- WMoS4 (P-6m2), -2% uniaxial strain along [11-20]: PBE+D3(BJ) directionally averaged hole effective mass (harmonic mean) 0.707 m_0, total energy per atom referenced to zero strain 5.436 meV per atom, uniaxial normal stress (compression negative) -4.991 GPa
- HfVSe4 (Cmmm): PBEsol magnetic moment per atom 0.18 μB per atom
- GeS, sheet, +1.2% uniaxial strain in its plane, at right angles to a shortest lattice vector: LDA lowest optical-branch frequency at the BZ center (negative for an imaginary mode) 77.43 cm-1
- In3SbAs2 (P3m1): PBE atomic volume 31.6 Å3/atom
- VW2HfO8 (P-4m2), keeping the HfTi2VO8 lattice: PBEsol calculated E_g 0.00 eV
- CaHCl (P4/nmm), on the lattice of SrHCl: RPBE lowest optical-branch frequency at the BZ center (negative for an imaginary mode) 25.44 cm-1, average electronic part of the relative permittivity 3.350, polarization-averaged long-wavelength refractive index 1.830, optical birefringence (extraordinary minus ordinary) -0.059
- Cu6GaSn (Pmm2): PBEsol atomic volume 13.0 Å3/atom
- SnSSe, isolated sheet: PBE (remark: doubtful) electron affinity 5.81 eV
- AlLuLa2O6 (C2/m), uniaxial [010] strain of -1.2%: PBEsol atomic volume 12.5 Å3/atom
- rock-salt ZnS (Fm-3m): PET-MAD-S 1.6+D3(BJ) (machine-learned potential) atomic volume 15.9 Å3/atom [experimental value: ZnS (16-layer polytype, P63mc): volume 19.78 Å³/atom (diffraction)]
- ordered Hf0.75Zr0.25O2 (P-4m2), pressurized to 12 GPa: HSE06@PBE calculated lowest direct bandgap 6.427 eV
- Ti3CN2 (P-3m1), +1.5% biaxial (0001) strain at constant perpendicular cell length: CHGNet 0.3.0 (machine-learned potential) (remark: without LO-TO splitting) maximum zone-center phonon frequency (no LO-TO splitting) 542 cm-1
- Cr2Nb3N5 (C2/m): RPBE DOS within ~0.2 eV of E_F 0.454 states/eV per atom, degree of spin polarisation around E_F 21.38 %, largest atomic spin magnetic moment 2.537 μ_B
- FeNi3 (I4/mmm), +1.2% (001) biaxial strain: PBEsol magnetic moment per atom 1.12 μB per atom [experimental value: unstrained FeNi3 (Pm-3m): saturation moment per atom 1.183 μB (magnetic induction)]
- Hf2Ba2O5S (I4/mmm), uniaxial [110] strain of -2.25%: SevenNet-0 (machine-learned potential) atomic volume 16.3 Å3/atom
- wurtzite GaAs (P63mc), +1.2% uniaxial strain along [11-20]: Tersoff (force field) lowest optical-branch frequency at the BZ center (negative for an imaginary mode) 96.41 cm-1